First-principles data

Within revTPSS, FePt [Pm-3m] (remark: not the ground state) is found to have a near-Fermi-level density of states (DOS, window half-width ≈ 0.2 eV) of 1.193 states/eV per atom, an average band velocity magnitude at EF of 3.368 10⁵ m/s, a spin polarization ratio near the Fermi energy of -79.25 % and a maximum atom-resolved spin moment of 3.012 μB. In experiments on FePt (P4/mmm), the ordered moment is 2.8 μB (for Fe).
Within LDA (VWN), Ni4GeSi3 [Pm] is found to have a near-Fermi-level density of states (DOS, window half-width ≈ 0.2 eV) of 0.300 states/eV per atom.
NiCu2Al [P2/m] (+1.2% biaxial strain in the (010) plane) was studied in DFT (LDA), where its near-Fermi-level density of states (DOS, window half-width ≈ 0.2 eV) equals 0.430 states/eV per atom, its average band velocity magnitude at EF equals 5.479 10⁵ m/s, its elastic strain energy equals 2.491 meV per atom and its average in-plane normal stress (+ tensile, − compressive) equals 2.894 GPa.
B2 RuAl [Pm-3m] (on the lattice of RuSi) was studied in DFT (LDA), where its near-Fermi-level density of states (DOS, window half-width ≈ 0.2 eV) equals 0.695 states/eV per atom, its average band velocity magnitude at EF equals 6.225 10⁵ m/s, its Hill-averaged shear modulus GH equals 143.2 GPa, its modulus of elasticity (Hill average) equals 370.7 GPa, its elastic stiffness c11 equals 448.8 GPa and its elastic stiffness c12 equals 226.2 GPa. Experiment gives unstrained RuAl (Pm-3m) a shear modulus of 106 GPa (polycrystal, experimental column of Table 8) and a Young's modulus of 271 GPa (polycrystal, experimental column of Table 8).
Within DFT-r2SCAN, SnPt2Se6 [P-3m1] (+2% uniaxial strain along [0001]) is found to have a near-Fermi-level density of states (DOS, window half-width ≈ 0.2 eV) of 0.122 states/eV per atom.
W2SbP2 [P63/mmc] (fixed Cr2SbP2 cell) was studied in rev-vdW-DF2, where its near-Fermi-level density of states (DOS, window half-width ≈ 0.2 eV) equals 0.482 states/eV per atom.
WPtS4 [P-6m2] was studied in optB88-vdW, where its near-Fermi-level density of states (DOS, window half-width ≈ 0.2 eV) equals 0.519 states/eV per atom.
Within DFT (LDA), Cu6ZnGe [P-6m2] (ε_[0001] = +1%, uniaxial) is found to have a near-Fermi-level density of states (DOS, window half-width ≈ 0.2 eV) of 0.296 states/eV per atom.
Cu3Au-type MnPd3 was studied in vdW-DF-cx, where its near-Fermi-level density of states (DOS, window half-width ≈ 0.2 eV) equals 0.958 states/eV per atom, its average band velocity magnitude at EF equals 3.267 10⁵ m/s, its spin polarization ratio near the Fermi energy equals -11.90 % and its maximum atom-resolved spin moment equals 3.902 μB. Experimentally, MnPd3 (long-period Cu3Au-type superlattice, I4/mmm) has an ordered moment of 4.1 μB (powder, for Mn, neutron diffraction).
HfTiCSi [Pmn21] was studied in DFT-PBEsol, where its near-Fermi-level density of states (DOS, window half-width ≈ 0.2 eV) equals 0.344 states/eV per atom.
Ti [Im-3m] was studied in DFT-r2SCAN, where its near-Fermi-level density of states (DOS, window half-width ≈ 0.2 eV) equals 2.213 states/eV per atom and its average band velocity magnitude at EF equals 3.049 10⁵ m/s.
Within vdW-DF-cx, HfZr [P-6m2] is found to have a near-Fermi-level density of states (DOS, window half-width ≈ 0.2 eV) of 0.893 states/eV per atom and an average band velocity magnitude at EF of 3.337 10⁵ m/s.
Within DFT-PBEsol, Ru2Si [P63/mmc] is found to have a near-Fermi-level density of states (DOS, window half-width ≈ 0.2 eV) of 1.314 states/eV per atom.
MgAgAs-type LuAuSn was studied in DFT-PBE, where its near-Fermi-level density of states (DOS, window half-width ≈ 0.2 eV) equals 0.080 states/eV per atom.
Within DFT-PBEsol, HfNbN2 [P4/mmm] (+2% [100] uniaxial strain, lateral dimensions fixed) is found to have a near-Fermi-level density of states (DOS, window half-width ≈ 0.2 eV) of 0.438 states/eV per atom and an axial stress under uniaxial loading (tensile positive) of 9.156 GPa.
Ti2AgCu [P4mm] (shear strain of +3.38% between the [001] and [100] directions) was studied in DFT (LDA), where its near-Fermi-level density of states (DOS, window half-width ≈ 0.2 eV) equals 0.562 states/eV per atom, its average band velocity magnitude at EF equals 3.853 10⁵ m/s, its elastic strain energy equals 5.150 meV per atom and its shear stress τ equals 3.279 GPa.